First-principles data

At the DFT-PBEsol level, rhombohedral TiMoCo4 (space group R-3m, no. 166) shows a mean density of states in a window of roughly ±0.4 eV centred on EF of 1.512 states/eV per atom, a spin polarisation near the Fermi level of -11.04 % and a highest spin magnetic moment among all atomic sites of 0.503 μ_B.
At the DFT-PBE level, monoclinic Nb3AsP2 (space group Cm, no. 8) (Cm order with 25% unlike pairs) shows a mean density of states in a window of roughly ±0.4 eV centred on EF of 0.287 states/eV per atom.
According to DFT (r2SCAN), trigonal Mo7RuN8 (space group P-3m1, no. 164) (-1.5% biaxial strain in the (0001) plane) has a mean density of states in a window of roughly ±0.4 eV centred on EF of 0.440 states/eV per atom.
At the DFT (r2SCAN) level, rhombohedral Hf2Zr2NbO10 (space group R-3m, no. 166) (remark: doubtful) shows a mean density of states in a window of roughly ±0.4 eV centred on EF of 0.266 states/eV per atom.
At the GFN1-xTB (tight binding) level, trigonal Ti2Pt3Se10 (space group P-3m1, no. 164) (-2.4% biaxial strain in the (0001) plane) shows a mean density of states in a window of roughly ±0.4 eV centred on EF of 0.857 states/eV per atom, a total energy per atom referenced to zero strain of 5.401 meV/atom and a mean biaxial stress (tension positive) of -1.671 GPa.
According to DFT-PBE, MnNi3 (space group P4/mmm) (+1.6% uniaxial strain along [001]) (remark: doubtful) has a mean density of states in a window of roughly ±0.4 eV centred on EF of 1.384 states/eV per atom.
At the DFT-PBE level, orthorhombic TiTaNbN3 (space group Pmm2, no. 25) shows a mean density of states in a window of roughly ±0.4 eV centred on EF of 0.433 states/eV per atom.
According to WC, PdNiGeSi (space group Pm) (at 6 GPa) has a mean density of states in a window of roughly ±0.4 eV centred on EF of 0.273 states/eV per atom.
According to DFT-PBEsol, Ag3Cu4Al5 (space group Cmm2) has a mean density of states in a window of roughly ±0.4 eV centred on EF of 0.291 states/eV per atom.
According to DFT (LDA), orthorhombic InB7P8 (space group Pmm2, no. 25) has a mean density of states in a window of roughly ±0.4 eV centred on EF of 0.092 states/eV per atom.
At the DFT-PBEsol level, monoclinic NbWTi2O8 (space group Cm, no. 8) (+1% biaxial strain in the (001) plane) shows a mean density of states in a window of roughly ±0.4 eV centred on EF of 0.245 states/eV per atom, a total energy per atom referenced to zero strain of 2.948 meV/atom and a mean biaxial stress (tension positive) of 3.923 GPa.
According to DFT-PBE, orthorhombic Ta5MoC3N3 (space group Imm2, no. 44) has a mean density of states in a window of roughly ±0.4 eV centred on EF of 0.261 states/eV per atom.
According to DFT (r2SCAN), monoclinic TiTa3O8 (space group P2/m, no. 10) has a mean density of states in a window of roughly ±0.4 eV centred on EF of 0.383 states/eV per atom, a spin polarisation near the Fermi level of 28.57 % and a highest spin magnetic moment among all atomic sites of 0.427 μ_B.
At the DFT (r2SCAN) level, V2TaTiC4 (space group P2/c) (+1.5% biaxial strain in the (100) plane, other dimensions held) shows a mean density of states in a window of roughly ±0.4 eV centred on EF of 0.429 states/eV per atom, a total energy per atom referenced to zero strain of 9.933 meV/atom and a mean biaxial stress (tension positive) of 10.48 GPa.
According to DFT-PBE, Ta5Nb5Ge6 (space group Cm) (+1.2% shear strain between [010] and [100]) has a mean density of states in a window of roughly ±0.4 eV centred on EF of 0.392 states/eV per atom.
In the lab, Mn (I-43m) at ambient pressure shows an ordered moment of 1.7 μB (for Mn). At the DFT-PBEsol level, orthorhombic Mn (space group Fmmm, no. 69) (at 15 GPa) shows a mean density of states in a window of roughly ±0.4 eV centred on EF of 1.748 states/eV per atom and a highest spin magnetic moment among all atomic sites of 1.064 μ_B.
According to optB86b-vdW, orthorhombic Mo3ReS8 (space group Pmm2, no. 25) (-4.5% biaxial strain in the (010) plane, other dimensions held) (remark: doubtful: the average over energy may be far from the value at the Fermi level itself, and can even change the other way) has a mean density of states in a window of roughly ±0.4 eV centred on EF of 0.216 states/eV per atom.
According to DFT (LDA), trigonal GaB2Sb3 (space group P3m1, no. 156) has a mean density of states in a window of roughly ±0.4 eV centred on EF of 0.132 states/eV per atom.
At the optB88-vdW level, Pb2Si6C7Ge (space group P3m1) shows a mean density of states in a window of roughly ±0.4 eV centred on EF of 0.126 states/eV per atom.
At the DFT-PBEsol level, hexagonal RuMo3N4 (space group P63mc, no. 186) (at 5 GPa) shows a mean density of states in a window of roughly ±0.4 eV centred on EF of 0.361 states/eV per atom.
At the PW91 level, WMo3N2 (space group Cm) (-4.5% biaxial strain in the (001) plane) shows a mean density of states in a window of roughly ±0.4 eV centred on EF of 0.517 states/eV per atom.
At the DFT (r2SCAN) level, tetragonal BiAsSe4 (space group I41/a, no. 88) shows a mean density of states in a window of roughly ±0.4 eV centred on EF of 0.416 states/eV per atom.
According to RPBE, monoclinic NbTi3O8 (space group P2/m, no. 10) (+1.5% shear strain between [010] and [001]) (remark: doubtful) has a mean density of states in a window of roughly ±0.4 eV centred on EF of 0.343 states/eV per atom.
In the lab, unstrained YFe3 (R-3m) shows an ordered moment of 1.77 μB (polycrystal, for Fe, 2 K, mean over Fe sites). At the DFT-PBE level, rhombohedral YFe3 (space group R-3m, no. 166) (+1.6% biaxial strain in the (0001) plane) shows a mean density of states in a window of roughly ±0.4 eV centred on EF of 0.998 states/eV per atom, a spin polarisation near the Fermi level of -23.41 %, a highest spin magnetic moment among all atomic sites of 2.274 μ_B, a total energy per atom referenced to zero strain of 3.736 meV/atom and a mean biaxial stress (tension positive) of 2.419 GPa.